First-principles data

InSbSSe₂ [P3m1, no. 156], +0.5% uniaxial strain along [11-20]
functional: M05-2X
theoretical VBM–CBM gap: 2.81 eV

trirutile-type magnesium tantalate, -3% biaxial strain in the (001) plane
functional: HSE06 hybrid DFT
theoretical VBM–CBM gap: 4.65 eV
experimental value: unstrained MgTa2O6 (P42/mnm): band gap = 4.28 eV (absorption edge in optical transmission)

Cu₂CdSiS₂Se₂ [C2, no. 5]
functional: HSE06 hybrid DFT
theoretical VBM–CBM gap: 1.89 eV

MgAgAlSe₃ [Cm, no. 8], -3% uniaxial strain along [010]
functional: r²SCANh
theoretical VBM–CBM gap: 1.91 eV

ZrAu₄ [I4/m, no. 87], +2% biaxial strain in the (001) plane
functional: DFT (PBEsol)
theoretical VBM–CBM gap: 0.00 eV

MgMnCoPt [P4₂/mmc, no. 131]
functional: r2SCAN meta-GGA
theoretical VBM–CBM gap: 0.00 eV

Ga₂Al₃AsSb₄ [Cm, no. 8]
functional: HLE17
theoretical VBM–CBM gap: 0.66 eV

CaBi₂SnO₆ [R3, no. 146]
functional: HSE06 hybrid DFT
theoretical VBM–CBM gap: 4.22 eV

NiPtZn10 [Imm2]
functional: HSE06 hybrid DFT
theoretical VBM–CBM gap: 0.00 eV

Pt₂Ni₃Al₅ [P2/m, no. 10], +1.2% uniaxial strain along [001]
functional: r2SCAN meta-GGA
theoretical VBM–CBM gap: 0.00 eV

Ge₄SiC [P3m1, no. 156], -2% biaxial strain in the (0001) plane
functional: GFN1-xTB (tight binding)
theoretical VBM–CBM gap: 0.00 eV

Hg2SiTe4 [C2]
functional: HSE06 hybrid DFT
theoretical VBM–CBM gap: 1.23 eV

tetradymite-type Bi2Te2Se [R-3m], +1.5% uniaxial strain along [11-20]
functional: r²SCAN+D3(BJ)
theoretical VBM–CBM gap: 0.47 eV
experimental value: unstrained Bi2Te2Se (R-3m): band gap = 0.29 eV (maximum of Bi2Te3-Bi2Se3 alloy series, near this composition)

ordered Hg₀.₂Zn₀.₈Te [R3m, no. 160]
functional: TASK
theoretical VBM–CBM gap: 1.39 eV

InNbO₄ (indium niobate) [P2₁2₁2, no. 18]
functional: DFT (PBEsol)
theoretical VBM–CBM gap: 2.25 eV

C₄H₂N₂O₄ [P2₁/c, no. 14], at 4.5 GPa
functional: HSE06+D3(BJ)
theoretical VBM–CBM gap: 3.60 eV

cubic CsPbCl3 [Pm-3m], +2% uniaxial strain along [110]
functional: WC
theoretical VBM–CBM gap: 1.85 eV

Ca₂Ru₂O₇ [Fd-3m, no. 227]
functional: SCAN
theoretical VBM–CBM gap: 0.00 eV

NbWS₅ [P2₁/m, no. 11]
functional: TM
theoretical VBM–CBM gap: 0.00 eV

RuRhCo₂Al₄ [I4/mmm, no. 139]
functional: HSE12s
theoretical VBM–CBM gap: 0.00 eV

Ti₃Ru₄Ni₂Al₃ [P3m1, no. 156]
functional: LAK
theoretical VBM–CBM gap: 0.00 eV

Y₂TeO₆ [I-42m, no. 121]
functional: rMS-RPBEl
theoretical VBM–CBM gap: 2.50 eV

AlAsO₄ (aluminum arsenate) [C222₁, no. 20], -3% biaxial strain in the (001) plane, other dimensions held
functional: GLLB-SC
theoretical VBM–CBM gap: 7.73 eV

ordered Hf₂.₅Zr₀.₅C [C2, no. 5]
functional: r2SCAN meta-GGA
theoretical VBM–CBM gap: 0.00 eV

AlScPt₂Ga₂ [P-3m1, no. 164], on the lattice of MgScPt2Ga2
functional: HSEsol
theoretical VBM–CBM gap: 0.00 eV

Cr3Ir13 [Amm2]
functional: HSE06 hybrid DFT
theoretical VBM–CBM gap: 0.00 eV

RuCu₃Ga₅ [I-4m2, no. 119]
functional: DFT-LDA
theoretical VBM–CBM gap: 0.00 eV

LaAuCu₂ [Amm2, no. 38]
functional: optB88-vdW
theoretical VBM–CBM gap: 0.00 eV

In3GeBi [P21/m]
functional: HSE06 hybrid DFT
theoretical VBM–CBM gap: 0.00 eV

In₂GaPAs₂ [Pm, no. 6]
functional: HSE06 hybrid DFT
theoretical VBM–CBM gap: 0.63 eV

Mo16AgAu [C2/m], +1.6% uniaxial strain along [100]
functional: HSE06 hybrid DFT
theoretical VBM–CBM gap: 0.00 eV

In5AlAs4Sb2 [P3m1]
functional: HSE06 hybrid DFT
theoretical VBM–CBM gap: 0.00 eV